CuFeS2 (copper iron disulfide) [P-4m2], at the lattice parameters of CuAlS2 | MS0 | density of states within about 0.2 eV of the Fermi level: 0.591 states/eV per atom | mean Fermi velocity: 2.838 10⁵ m/s | spin polarisation near the Fermi level: -19.77 % | largest spin moment on one atom: 3.593 μB; vs experiment: unstrained CuFeS2 (chalcopyrite, tetragonal, I-42d): ordered moment = 3.85 μB (for Fe, powder neutron diffraction)
Au2Bi2O2SSe [P4mm] | rev-vdW-DF2 | volume: 18.4 Å³/atom
Ti5Fe4Rh [P4/mmm] | LDA+SOC | density of states within about 0.2 eV of the Fermi level: 0.766 states/eV per atom | largest spin moment on one atom: 0.284 μB | largest orbital moment on one atom, in size: 0.006 μB
NbNi3 [R-3m] | r²SCAN | energy of formation: -0.24 eV/atom; vs experiment: NbNi3 (Pmmn): formation enthalpy = -127.2 kJ/mol (powder, calorimetry)